We ran GGA-PBE on TaYO₄ (I-4m2) and found that its formation energy is -3.20 eV atom⁻¹. As measured, TaYO4 (M' monoclinic, P2/c) has a formation enthalpy of -2067 kJ/mol (powder, 298 K, oxide melt solution calorimetry with literature oxide enthalpies).
We ran GGA-PBEsol on ordered Ti₀.₅Hf₀.₅Ge (P-6m2) and found that its formation energy is -0.46 eV atom⁻¹.
We ran r²SCAN on orthorhombic PtSi (biaxially strained by +2% in the (001) plane) and found that its atomic volume is 15.4 Å3/atom. When unstrained PtSi (Pnma) is measured, the volume is 14.79 Å³/atom (diffraction).
When CoZn (Pm-3m) is calculated with GGA-PBEsol, the net spin moment is 0.31 μB per atom.
When hcp Zr is calculated with GGA-PBEsol, the lowest optical-branch frequency at the BZ center (negative for an imaginary mode) is 68.15 cm⁻¹.
When α-PbCsBr₃ is calculated with PBE+D3, the lowest optical-branch frequency at the BZ center (negative for an imaginary mode) is 33.06 cm⁻¹.
We ran GGA-PBE on SnGeSeTe (R3m) (+1% [0001] uniaxial strain) and found that its length of lattice vector a is 4.239 Å, its lattice parameter c is 22.02 Å, its density is 5.786 g/cm³, its mean distance to the closest neighbouring atom is 2.863 Å, its minimum first-shell distance around Sn is 2.860 Å and its longest Sn–X distance (X = first-shell neighbor) is 2.860 Å.
We ran SevenNet-l3i5 (machine-learned potential) on AgRhBaAs₂ (I-4m2) (biaxially strained by +1.5% in the (001) plane) and found that its atomic volume is 22.4 Å3/atom.